Simulation summary

Task: estimate the AFQMC result for MgSiO3 [Pm-3m].
Answer: cell volume per atom 8.6 Å³/atom
Measurements on MgSiO3 (Pbca) find a volume of 10.42 Å³/atom (diffraction).

Task: estimate the MACE-MPA-0 (machine-learned potential) result for Zn₂TiMg [Fm3̄m, #225].
Answer: cell volume per atom 15.8 Å³/atom

Task: estimate the HSE06 result for Cs2TlCl3 [Immm] (+0.75% biaxial strain in the (001) plane).
Answer: cell volume per atom 40.8 Å³/atom

Task: estimate the PBEsol result for PtScLiSi [F4̄3m, #216].
Answer: cell volume per atom 14.4 Å³/atom

Q: What does PET-OMat-S (machine-learned potential) give for CsRbCaCl4 [I4mm] (+2.4% biaxial strain in the (001) plane)?
A: The cell volume per atom is 37.1 Å³/atom.

Task: estimate the PET-MAD-S 1.6 (machine-learned potential) result for HgNa₃F₆ [R3, #146].
Answer: cell volume per atom 14.2 Å³/atom

Task: estimate the TM result for Sr3Hf2PbO9 [P-3m1].
Answer: cell volume per atom 14.3 Å³/atom

Q: What does HSE06+D3 give for MgI₂ [R3̄m, #166]?
A: The cell volume per atom is 35.4 Å³/atom.
When MgI2 (P-3m1) is measured, the volume is 34.18 Å³/atom (150 K, diffraction).

Q: What does WC give for LaAgIn5 [P4/mmm]?
A: The cell volume per atom is 25.3 Å³/atom.

Task: estimate the PET-OMAD-S (machine-learned potential) result for Hg5ZnS2Te4 [P3m1].
Answer: cell volume per atom 30.3 Å³/atom

Task: estimate the r²SCAN result for FePbF6 [R-3].
Answer: cell volume per atom 17.9 Å³/atom

Task: estimate the PBEsol result for corundum-type In2O3 [R-3c].
Answer: cell volume per atom 12.8 Å³/atom
In the lab, it shows a volume of 12.61 Å³/atom (diffraction).

Q: What does OFR2 give for Zr₃ZnN₄ [I4/mmm, #139]?
A: The cell volume per atom is 11.6 Å³/atom.

Task: estimate the LDA result for Mg₃NSb [Pm3̄m, #221].
Answer: cell volume per atom 15.8 Å³/atom

Q: What does PBEsol+D3(BJ) give for Be₆S₅O [P31m, #157]?
A: The cell volume per atom is 12.4 Å³/atom.

Task: estimate the r2SCAN+D3(BJ)-ATM result for Ca₆S₅Se [C2/m, #12] (at 8 GPa).
Answer: cell volume per atom 20.9 Å³/atom

Q: What does rigid-ion Morse (force field) give for TiSc₄O₈ [C2/m, #12] (+1.5% biaxial strain in the (010) plane) (remark: doubtful: it relaxed to a cell whose proportions differ from the given one's by over 8%)?
A: The cell volume per atom is 13.5 Å³/atom.

Q: What does rVV10 give for ZrHf₂SSe₅ [P3m1, #156]?
A: The cell volume per atom is 25.3 Å³/atom.

Task: estimate the MS0 result for ZnCaOTe [P6₃mc, #186].
Answer: cell volume per atom 21.6 Å³/atom

Q: What does r²SCAN give for IrAu2 [I4/mmm]?
A: The cell volume per atom is 16.4 Å³/atom.

Task: estimate the vdW-DF3-opt1 result for ZrTe₂ [R3̄m, #166].
Answer: cell volume per atom 30.7 Å³/atom

Task: estimate the LDA result for InHg₂AgTe₂Se₂ [Fmm2, #42].
Answer: cell volume per atom 30.2 Å³/atom

Q: What does CHGNet 0.3.0+D3(BJ) (machine-learned potential) give for Al₄SrO₇ [C2/c, #15] (-1% biaxial strain in the (001) plane)?
A: The cell volume per atom is 13.0 Å³/atom.
Experimentally, unstrained Al4SrO7 (C2/c) has a volume of 13.03 Å³/atom (diffraction).

Task: estimate the optPBE-vdW result for GaBP₂ [P4̄m2, #115] (+1% uniaxial strain along [001]).
Answer: cell volume per atom 16.2 Å³/atom